Formula  Space group  Case  Theory  Atomic volume [A^3/atom]  experimental value
LiSbZr2O6  P4/mmm  -  SevenNet-0 (machine-learned potential)  14.0  -
GaInPSb  Pmm2  -  WC  27.4  -
VNbS₄  P6̄m2  -  PBE+D3(BJ)  17.6  -
HfTiSe2Te2  P3m1  -0.5% biaxial strain in the (0001) plane  PBE+D3(BJ)  24.5  -
α-AlF3  R-3c  -  SevenNet-0 (machine-learned potential)  11.6  volume = 10.92 Å³/atom (diffraction)
Cd₃ZnS₄  Cm  uniaxially strained by -1.2% along [100]  Stillinger-Weber (force field)  23.4  -
TiWO₅  Pmn2₁  +0.5% (001) biaxial strain  MACE-MPA-0 (machine-learned potential)  13.8  -
Tm₃Co₃Hg₈Ga  P4/mmm  -  PBE  20.6  -